B₂AsN in P-4m2, 4 GPa | SG4 | volume 9 Å³/atom
Sc₂ZnGa in P4/mmm | PET-OMAD-S (machine-learned potential) | volume 18 Å³/atom
Mo₃WO₁₂ in P1, biaxial ε∥ = +3%, (001) plane | DFT-PBEsol | volume 14 Å³/atom
YZrF₆ in Fm-3m | DFT-PBEsol | volume 19 Å³/atom
MgCdS₂ in R3m | CHGNet 0.3.0 (machine-learned potential) | volume 25 Å³/atom
Ca₁₀CuAg in I4/mmm, biaxial ε∥ = -1.2%, (110) plane | DFT (LDA) | volume 33 Å³/atom
CsClF in I4/mmm | TPSS | volume 30 Å³/atom
Cu₄SeO in P-43m | DFT (r2SCAN) | volume 17 Å³/atom
Ga5AsSb4 in I-4m2 | DFT-PBEsol | volume 27 Å³/atom
MnRh₂Al₃ in P4/mmm, biaxial ε∥ = -0.75%, (001) plane | hybrid DFT (HSE06) | volume 14 Å³/atom
Ba₃BPO₃ in P6₃/mmc | MACE-MPA-0 (machine-learned potential) | volume 22 Å³/atom [measured: volume = 22.13 Å³/atom (diffraction)]
W2N in P63/mmc, +1.6% biaxial strain in the (0001) plane | OFR2 | volume 12 Å³/atom
ZnTlAlSe₃Te in P1 | B3LYP | volume 30 Å³/atom
SrMgGa₂ in R3m | optPBE-vdW | volume 27 Å³/atom
BaTiAs₂S₈ in P-3 | DFT (r2SCAN) | volume 23 Å³/atom
Cs₂SnHgBr₆ in R-3, biaxial ε∥ = +2.4%, (0001) plane | MACE-MPA-0+D3(BJ) (machine-learned potential) | volume 38 Å³/atom
CuPS₃ in P4₂/mnm | hybrid DFT (HSE06) | volume 22 Å³/atom
Cs2NaAsBr6 in Fm-3m | DFT-PBEsol | volume 33 Å³/atom
K3RbZnAs2 in R3m | SevenNet-0 (machine-learned potential) | volume 39 Å³/atom
Ta₄Au in I4/m | DFT (r2SCAN) | volume 18 Å³/atom
WRh₄ in I4/mmm | DFT (r2SCAN) | volume 14 Å³/atom
BaBi₂ZrO₆ in R-3, 3 GPa | DFT (LDA) | volume 16 Å³/atom
AcScTeO₆ in P312, uniaxial [0001] strain of +2% | MACE-MPA-0+D3(BJ) (machine-learned potential) | volume 15 Å³/atom
Li₂BaCaBi₂ in P-3m1 | AM05 | volume 29 Å³/atom
GePb₈C in R3m | DFT-PBEsol | volume 34 Å³/atom
MoRuHg in I4mm | PET-OMAD-S (machine-learned potential) | volume 16 Å³/atom
Sc₂PbGe in Pm | PET-OMAD-S (machine-learned potential) | volume 22 Å³/atom
Na₂Al₂Po₃Te in Fmm2 | PET-MAD-S 1.6 (machine-learned potential) | volume 31 Å³/atom
CoGaS in Pmn2₁ | PET-OMat-S (machine-learned potential) | volume 15 Å³/atom
Ti₄P₅ in I4/m | DFT (r2SCAN) | volume 17 Å³/atom
Sr₃CaSn₂O₈ in Pm | DFT-PBEsol | volume 14 Å³/atom
In₄GaP₃Sb₂ in R3m | DFT (r2SCAN) | volume 28 Å³/atom